Calculated properties

formula & space group & case & theory & result & observed \\
\hline
Pd6Cu intermetallic & R-3 & - & PBEsol & average volume per atom 14 Å³/atom & - \\
HfRu2Cu intermetallic & P4/mmm & at 12 GPa & PBEsol & theoretical band gap E_g 0.0 eV & - \\
barium lead tin oxide (BaPbSn2O6) & R32 & - & TASK & electron effective mass m* 0.34 m_e & - \\
MnFe5CoGe & P2/m & +3% biaxial strain in the (100) plane, other dimensions held & r²SCAN & mean nearest-neighbour distance 2.463 Å; shortest bond length from Mn to its first coordination sphere 2.458 Å; first-shell Mn bond distance (max.) 2.991 Å & - \\
Pb4Fe3O8F & P4/mmm & at 3 GPa & HSE06 & magnetic moment per atom 0.9 Bohr magnetons per atom & - \\
hafnium(IV) oxide (HfO2) & Pca21 & -2.25% uniaxial strain along [001] & r²SCAN & m_h* (harmonic average over directions) 1.973 m_e; strain energy 6.220 meV/atom; tension-positive uniaxial stress -7.843 GPa & - \\
carbon diselenide (CSe2) & P42/mnm & at 2 GPa & r2SCAN0 & theoretical minimum direct band gap 3.472 eV & - \\
Mn6NiAl & Pm-3 & - & PET-OMat-S (machine-learned potential) & v_L (polycrystal) 6.211 km s⁻¹; polycrystalline transverse sound velocity 3.558 km s⁻¹; Debye temperature Θ_D from the average sound velocity 525.8 K & - \\
hexagonal FeGe & P6/mmm & -3% uniaxial strain along [0001] & r²SCAN & unit cell dimension a 5.009 Å; unit-cell edge length c 3.988 Å; density 7.385 g/cm3; mean nearest-neighbour distance 2.470 Å; shortest bond length from Fe to its first coordination sphere 2.463 Å; first-shell Fe bond distance (max.) 2.505 Å & unstrained FeGe (hexagonal B35 (CoSn type), P6/mmm): a = 5.002, c = 4.055 Å \\
kyanite (Al2SiO5) & P-1 & -1.5% uniaxial strain along [010] & PBEsol & average volume per atom 9 Å³/atom & unstrained Al2SiO5 (P-1): volume 9.17 Å³/atom (diffraction) \\
LaBi2O4Cl & P4/mmm & - & AM05 & median of the energy distribution of optical transitions 6.042 eV & - \\
ordered Cd0.6Zn0.4Se0.6Te0.4 & Cm & -1.5% uniaxial strain along [100] & Stillinger-Weber (force field) & strain energy 1.537 meV/atom; tension-positive uniaxial stress -1.172 GPa & - \\
indium aluminum antimonide (In6AlSb7) & R3m & - & r²SCAN & theoretical band gap E_g 0.2 eV & - \\
gadolinium aluminum oxide (Gd3AlO) & P-4m2 & at 6 GPa & HSE12s & theoretical band gap E_g 0.0 eV & - \\
α-stannous sulfide & - & +1.6% biaxial strain in the (001) plane & HSE06 & theoretical band gap E_g 1.6 eV & unstrained SnS (Pnma): band gap 1.08 eV (300 K, optical absorption) \\
lithium tin bromide (Li2SnBr6) & P-31m & - & rev-vdW-DF2 & density 4.175 g/cm3; mean nearest-neighbour distance 2.668 Å; unit cell dimension a 6.672 Å; unit-cell edge length c 6.315 Å; mean bond length between the Sn site and its 6 nearest neighbours 2.654 Å & - \\